Crystal, Space group, System, Theory, Volume [Å³/atom], experiment
InGaN2, Pna21, -, GFN1-xTB (tight binding), 14.9, -
Ruddlesden–Popper bilayer strontium ruthenate, I4/mmm, uniaxial [001] strain of -1.2%, PBEsol, 12.8, unstrained Sr3Ru2O7 (I4/mmm): volume = 12.96 Å³/atom (diffraction)
AuAgO, F-43m, -, SevenNet-0 (machine-learned potential), 16.0, -
CrFeCo4Ge2, R-3m, -, PET-OMat-S (machine-learned potential), 11.9, -